Computed values

| Compound | Symmetry | Case | Theory | Remark | Result | experiment |
|---|---|---|---|---|---|---|
| BaPbZr2O6 | Pmm2 | +1.6% uniaxial strain along [001] | LAK | doubtful | directionally averaged hole effective mass (harmonic mean) 1.855 m₀ | - |
| wurtzite gallium arsenide | P6_3mc, no. 186 | - | DFT (PBE) | - | aggregate shear-wave velocity VS 2.786 km/s; elastic Debye temperature θD 318.8 K | GaAs (F-43m): transverse speed of sound = 3.35 km/s (single crystal, 300 K, piezoelectrically active shear mode), Debye temperature = 345 K (calorimetric, low-temperature T^3 limit of the heat capacity) |
| scheelite-type NaO4I | I4_1/a, no. 88 | under biaxial strain of +3% in the (001) plane, other dimensions fixed | DFT (PBE) | doubtful | directionally averaged hole effective mass (harmonic mean) 6.207 m₀ | - |
| AlBiLa2O6 | P-6m2, no. 187 | at the lattice parameters of La2YAlO6 | DFT (PBE) | - | electron band mass 0.60 m₀ | - |